DFT results

## C4H10N2O2 (space group Pnma), +0.8% biaxial strain in the (100) plane
HSE06+D3 results
cell volume per atom: 9.5 Å³/atom
expt.: unstrained C4H10N2O2 (Pnma): volume = 10.03 Å³/atom (293 K, diffraction)

## Y2FeO4 (space group I4/mmm)
DFT (r2SCAN) results
remark: doubtful
cell volume per atom: 12.1 Å³/atom